Within rev-vdW-DF2, monoclinic ZrPdSe₄ in #10 is found to have an atomic volume of 22.6 A^3/atom.
Within GGA-PBE, C54 TiSi₂ is found to have an atomic volume of 14.2 A^3/atom. Experiment gives it a volume of 14.14 Å³/atom (diffraction).
rhombohedral MgSiAs₂ in #166 (+1% isotropic strain within the (0001) plane) was studied in MACE-MPA-0 (machine-learned potential), where its atomic volume equals 19.0 A^3/atom.
Within GFN1-xTB (tight binding), Ge2Si5C5 in P3m1 (at 2 GPa) (remark: doubtful: it relaxed to a cell whose proportions differ from the given one's by over 8%) is found to have an atomic volume of 13.4 A^3/atom.
rock-salt AgBr (+0.5% isotropic strain within the (111) plane) was studied in PET-MAD-S 1.6+D3(BJ) (machine-learned potential), where its atomic volume equals 23.8 A^3/atom. Experimentally, unstrained AgBr (Fm-3m) has a volume of 24.07 Å³/atom (diffraction).
Within BLYP, rhombohedral SrLa₂TiO₆ in #155 is found to have an atomic volume of 18.6 A^3/atom.
γ-TiCu in P4/nmm (at 15 GPa) was studied in PET-MAD-S 1.6 (machine-learned potential), where its atomic volume equals 12.8 A^3/atom. As measured, TiCu (P4/nmm) at ambient pressure has a volume of 14.22 Å³/atom (diffraction).
Within MACE-MPA-0 (machine-learned potential), cubic AgCuAuSn in #216 is found to have an atomic volume of 18.0 A^3/atom.
Within SevenNet-l3i5 (machine-learned potential), cubic Tl₃CeF₆ in #225 (under 2 GPa pressure) is found to have an atomic volume of 22.5 A^3/atom.
orthorhombic PdNiSi₂ in #26 (under uniaxial strain of -1% in the [001] direction) was studied in MACE-MPA-0 (machine-learned potential), where its atomic volume equals 13.4 A^3/atom.
Within GGA-PBEsol, trigonal MgPb₃Zn₂Te₆ in #156 is found to have an atomic volume of 36.2 A^3/atom.
Within GFN1-xTB (tight binding), tetragonal ordered In₀.₅Al₀.₅P in #115 (+1% isotropic strain within the (001) plane) is found to have an atomic volume of 24.0 A^3/atom.
tetragonal Mg₂ZrTiO₆ in #123 was studied in GGA-PBE, where its atomic volume equals 12.6 A^3/atom.
Within SevenNet-0 (machine-learned potential), monoclinic SnC₂O₆ in #5 is found to have an atomic volume of 10.4 A^3/atom.
rhombohedral CdHgSTe in #160 was studied in GGA-PBE, where its atomic volume equals 31.5 A^3/atom.
orthorhombic ordered Sn₀.₅Si₀.₅O₂ in #65 (+1% isotropic strain within the (010) plane) was studied in r2SCAN+rVV10, where its atomic volume equals 10.0 A^3/atom.
Within MACE-MPA-0 (machine-learned potential), orthorhombic Ti₂CSi in #59 is found to have an atomic volume of 13.0 A^3/atom.
Within GGA-PBEsol, tetragonal NaAsTe₂ in #127 (under 3 GPa pressure) is found to have an atomic volume of 23.7 A^3/atom.
tetragonal Na₄AsBr in #139 (-1% isotropic strain within the (001) plane) was studied in GGA-PBE, where its atomic volume equals 28.5 A^3/atom.
Within GGA-PBEsol, rutile TaO₂ in #136 (under 9 GPa pressure) is found to have an atomic volume of 11.3 A^3/atom. Experimentally, TaO2 (I41/a) at ambient pressure has a volume of 11.31 Å³/atom (diffraction).
SnSi2O6 in C2 (-1.2% biaxial strain in the (100) plane) was studied in revPBE+D3(BJ), where its atomic volume equals 13.3 A^3/atom.
Within GGA-PBE, tetragonal Ba₂SrNb₃O₉ in #123 is found to have an atomic volume of 13.8 A^3/atom.
cubic perovskite PbZrO₃ was studied in GGA-PBEsol, where its atomic volume equals 14.1 A^3/atom. In experiments on PbZrO3 (Pbam), the volume is 14.27 Å³/atom (100 K, diffraction).
cubic K₆NBr₃ in #225 was studied in GGA-PBEsol, where its atomic volume equals 38.0 A^3/atom.
Within PBE+D4, La2SSe2 in P-6m2 (-0.5% biaxial strain in the (10-10) plane) is found to have an atomic volume of 34.3 A^3/atom.
trigonal Al₃P₂As in #156 was studied in PET-OMAD-S (machine-learned potential), where its atomic volume equals 21.2 A^3/atom.
Within PET-OMat-S (machine-learned potential), tetragonal Co₂NiSi₆ in #139 (+2.4% isotropic strain within the (001) plane) is found to have an atomic volume of 13.2 A^3/atom.
Within PET-MAD-S 1.6 (machine-learned potential), Hf4WC5 in R-3m (+2.4% uniaxial strain along [0001]) is found to have an atomic volume of 12.1 A^3/atom.
Within CHGNet 0.3.0 (machine-learned potential), hexagonal TiN in #194 (under uniaxial strain of +2% in the [11-20] direction) is found to have an atomic volume of 9.9 A^3/atom. Measurements on unstrained TiN (Fm-3m) find a volume of 9.51 Å³/atom (diffraction).
Within GGA-PBE, trigonal PbMg₂Se₃ in #164 is found to have an atomic volume of 23.8 A^3/atom.
Within GGA-PBEsol, rhombohedral TlBiS₂ in #166 is found to have an atomic volume of 26.1 A^3/atom. When TlBiS2 (R-3m) is measured, the volume is 26.59 Å³/atom (295 K, diffraction).
YZrPt4 in F-43m was studied in optB86b-vdW, where its atomic volume equals 18.0 A^3/atom.